Crystal & Space group & Case & Functional & Result & experimental value \\
\hline
SnO$_{2}$ & I4/m, tetragonal & - & SOGGA & average volume per atom 15.1 Å3/atom & SnO2 (P42/mnm): volume 11.91 Å³/atom (diffraction) \\
SnGeSi$_{6}$ & Pmm2, orthorhombic & under 3 GPa & hybrid DFT (HSE06) & lattice parameter a 3.914 angstrom; b-axis lattice constant 3.914 angstrom; lattice parameter c 11.12 angstrom; ρ 3.506 g/cm^3; mean nearest-neighbour distance 2.375 angstrom; minimum distance from Ge to its nearest neighbors 2.388 angstrom & - \\